Computed values

Sc<sub>4</sub>Ru<sub>3</sub>Pd (I4<sub>1</sub>/amd) was studied in GAM (remark: doubtful), where its energy relative to the P4/mmm order equals 1.756 meV/atom.

Within r2SCAN, δ-Pd<sub>2</sub>Al<sub>3</sub> (P-3m1) (+1.12% shear strain between [0001] and [11-20]) is found to have a density of states within about 0.2 eV of the Fermi level of 0.212 states/eV per atom, an energy relative to the unstrained cell of 0.435 meV/atom and a shear stress of 0.785 GPa.

ordered Hf<sub>0.5</sub>Ti<sub>0.5</sub>O<sub>2</sub> (P-42<sub>1</sub>m) (-0.8% biaxial strain in the (001) plane) was studied in PBEsol, where its static dielectric constant equals 97.3. In the lab, unstrained Hf0.5Ti0.5O2 (alloy, Pbcn) shows a static permittivity of 33 (293 K, dielectric measurement at 1 kHz).

La<sub>3</sub>Cu<sub>4</sub>Sn<sub>4</sub> (I-43m) was studied in MS1, where its reflectance at 589 nm equals 60.51 %, its refractive index at 589 nm equals 2.769, its extinction coefficient at 589 nm equals 3.720, its refractive index at 193 nm equals 0.998 and its extinction coefficient at 193 nm equals 1.936.